First-principles data

[r2SCAN] PbFCl-type BaClF: c = 7.238 Å [lab value: a = 4.416, c = 7.248 Å (diffraction)]
[PBEsol] tetragonal WSi2: c = 7.816 Å [lab value: a = 3.21, c = 7.829 Å (tetragonal)]
[r2SCAN] red lead (Pb3O4): c = 6.650 Å [lab value: a = 8.815, c = 6.565 Å (minium, 298 K, X-ray diffraction)]
[PBEsol] NbCo3 (space group P63mc): c = 15.215 Å
[r2SCAN] AlB2-type TiB2: c = 3.223 Å [lab value: a = 3.028, c = 3.228 Å]
[PBE] alpha-NbO2 (space group I41/a): c = 6.044 Å [lab value: a = 13.71, c = 5.985 Å (tetragonal, superstructure cell of rutile type)]
[PBE] calciotantite (CaTa4O11): c = 12.367 Å [lab value: a = 6.213, c = 12.265 Å (powder, Guinier X-ray diffraction)]
[r2SCAN] hexagonal Sc5Pb3 (space group P63/mcm, No. 193): c = 6.190 Å [lab value: a = 8.467, c = 6.158 Å (diffraction)]
[r2SCAN] ferroelectric Sn2P2S6: c = 11.845 Å, crystallographic angle β = 123.87 deg [lab value: a = 9.378, b = 7.488, c = 6.513 Å (ferroelectric monoclinic Pn, Pn setting, x-ray diffraction, on the paper's own axes)]